Computed values

crystal	symmetry	case	functional	result	experimental value
Hf₂Pt₃Zn₃Zr	Amm2	-	r2SCAN	mean distance from Hf to its 11 nearest neighbours 2.924 Å	-
CsCl-type AlNi	-	-	MS-PBEl	volume 11.8 Å³ per atom	volume 11.96 Å³/atom (diffraction)
ZrSe2	R-3m	-0.75% biaxial strain in the (0001) plane	HSEsol	computed smallest direct gap 1.762 eV	unstrained ZrSe2 (P-3m1): smallest direct gap 1.61 eV
Sc6InAgZn4	I4/mmm	-	PBEsol	volume 18.8 Å³ per atom	-
ordered In₀.₄Al₀.₆As₀.₂P₀.₈	R3m	-	PET-OMAD-S (machine-learned potential)	energy of formation -0.38 eV per atom	-
Ca₂O₆SrW	C2/m	-	HSE06	lowest optical phonon at the zone centre (negative if imaginary) 37.16 cm⁻¹	-
Pt₃Sc₂Zn	P3̄m1	-	PBEsol	lowest optical phonon at the zone centre (negative if imaginary) 52.19 cm⁻¹	-
CaMnO₈S₂	C2/m	at the lattice parameters of CaCoS₂O₈	HSE06	mean distance to the nearest neighbour 1.592 Å; mean distance from the Mn site to its 6 nearest neighbours 2.167 Å	-
Ce₂H₄Te	R3̄m	-	MACE-MPA-0 (machine-learned potential)	energy of formation -0.81 eV per atom	-
Cu₂GeTe₄Zn	I4̄2m	-4.5% axial strain in the [110] direction	r2SCAN	mean transverse strain 1.298 %	-
ordered BaSe₀.₂₅S₀.₅Te₀.₂₅	Pmmm	-	MACE-MPA-0 (machine-learned potential)	volume 37.3 Å³ per atom	-
ordered In₀.₈Ga₀.₂P₀.₂As₀.₈	Imm2	-2.4% uniaxial deformation along [010], cell otherwise fixed	r2SCAN	computed smallest direct gap 0.348 eV	-